DFT results

| crystal | space group | case | theory | remark | result | experiment |
|---|---|---|---|---|---|---|
| TiGe | Pnma | - | r2SCAN meta-GGA | - | bulk modulus 136 GPa | - |
| chalcopyrite AgGaSe2 | - | - | r2SCAN meta-GGA | - | lattice thermal conductivity along a at 300 K by the Boltzmann equation in r2SCAN 0.85 W/(m K); lattice thermal conductivity along b at 300 K by the Boltzmann equation in r2SCAN 0.85 W/(m K); lattice thermal conductivity along c at 300 K by the Boltzmann equation in r2SCAN 0.75 W/(m K); free path beyond which half of the heat is carried at 300 K by the Boltzmann equation in r2SCAN 7.9 nm; mean lattice thermal conductivity with one isotope of each element at 300 K by the Boltzmann equation in r2SCAN 0.82 W/(m K); share of the heat-carrying phonons' scattering that is by four-phonon collisions at 300 K by the Boltzmann equation in r2SCAN 35.5 % | thermal conductivity 1.1 W/(m K) (single crystal, in the basal plane), thermal conductivity 1 W/(m K) (single crystal, along c) |
| ordered Mg0.2Hg0.8Te | I-4, tetragonal | - | HSE06 with spin-orbit coupling | - | calculated band gap 0.3 eV | - |
| MgHf3N4 | C2/m, monoclinic | - | r2SCAN meta-GGA | - | density 11.30 g/cm³; energy above competing phases 34 meV/atom; cohesive energy 6.79 eV/atom; states at Fermi level 0.20 per eV per atom | - |
| Sc3Ir2 | P-3m1, trigonal | element: Sc | r²SCAN, with a core hole | - | mean Sc 2p3/2 binding energy with a core hole 398.48 eV; range of the Sc 2p3/2 binding energies over the sites 0.02 eV | - |
| Ni7Ir3 | C2/m, monoclinic | - | r²SCAN, Reuss's bound at 300 K | - | Reuss bulk modulus at 300 K by r2SCAN 233.4 GPa | - |
| ordered Mg0.125Zn0.875O | P3m1, trigonal | (10-10)-oriented surface, a different cut | r2SCAN meta-GGA | - | surface energy 1.2 J/m² | - |
| pyrite-type GeN2 | Pa-3, cubic | - | Boltzmann equation in r²SCAN | - | share of the lattice thermal conductivity that is tunnelling between modes at 300 K by the Boltzmann equation in r2SCAN 0.36 %; ratio of the best direction's lattice thermal conductivity to the worst's at 300 K by the Boltzmann equation in r2SCAN 1.00; lattice thermal conductivity in r2SCAN at 300 K in the worst direction 77.0 W/(m K); mean width of the phonons, as a share of their frequency, at 300 K by the Boltzmann equation in r2SCAN 0.49 %; mean lattice thermal conductivity at 300 K by the Boltzmann equation in r2SCAN 77.26 W/(m K) | - |
| In3Se4 | R-3m, rhombohedral | - | r2SCAN meta-GGA | - | bulk modulus 29 GPa | - |
| CdI2-type ZrSe2 | - | - | a photodiode's simulation (drift-diffusion, with HSE06's gap and AMSET on r²SCAN's bands) | - | bandwidth-efficiency product 0.00 GHz; quantum efficiency at 780 nm 0.00 % | - |
| GaAl4Sb5 | Imm2 | - | perturbation theory (r²SCAN) | - | electronic permittivity, as AMSET was given it 10.9 | - |
| Sc3Te2S2 | R-3m, rhombohedral | spin-orbit: if heavy | Ziman's formula (on r²SCAN's electron-phonon coupling, with PBEsol's spin-orbit correction) | - | rise of the phonon-limited resistivity with temperature at 300 K in r2SCAN, with any correction for spin-orbit coupling 0.371 % per K | - |
| Zr4N | Cmce, orthorhombic | - | r2SCAN meta-GGA | - | formation energy -0.8 eV per atom | - |
| Cu2In2Se3S | C2, monoclinic | - | r²SCANh | - | calculated band gap 0.8 eV | CuInSe1.5S0.5 (alloy, I-42d): band gap 1.1 eV (film, 295 K, optical transmission) |
| GeSi7 | P-43m | - | r²SCAN, from the elastic constants | - | longitudinal sound speed of a polycrystal 8.20 km/s; shear sound speed of a polycrystal 4.96 km/s; Debye temperature from the elastic constants 595 K | - |
| CdGa4As4S | R3m | carriers: holes | HSE06 with spin-orbit coupling where it matters, at 300 K | - | density-of-states mass of the holes in HSE06 0.43 mₑ | - |
| RbBi4Se7 | C2/m, monoclinic | (1 0 0)-oriented surface | r²SCAN+rVV10 | may be polar | surface energy 0.4 J/m² | - |
| KPrSiSe4 | P21, monoclinic | - | Meep, on r²SCAN with the gap of HSE06 | - | wire-grid extinction ratio at 193 nm 33.0 dB; wire-grid transmittance at 193 nm 25 % | - |
| KLiZnO2 | C2/m, monoclinic | - | DD-r²SCANH with spin-orbit coupling | - | calculated band gap 5.7 eV | - |
| AgAlTe2 | Ibam, orthorhombic | - | DD-RSH-CAM with spin-orbit coupling | - | calculated band gap 1.5 eV | AgAlTe2 (I-42d): band gap 2.27 eV |
| eta-Mo3Fe3N | Fd-3m | (111) surface | r2SCAN meta-GGA | - | surface energy 2.4 J/m² | - |
| CsCl-type CoAl | - | gap: HSE06 | Meep, on PBEsol | - | mask's difference in best focus between two pitches 5.4 nm; contrast of the mask's dense lines 97.1 % | - |
| SrGe2 | Pnma, orthorhombic | - | r2SCAN meta-GGA | - | volume 27 Å³ per atom | SrGe2 (P-3m1): volume 25.11 Å³/atom (diffraction) |
| Pd2AgBi | Fm-3m, cubic | - | r2SCAN meta-GGA | - | net magnetic moment 0.0 μB per atom | - |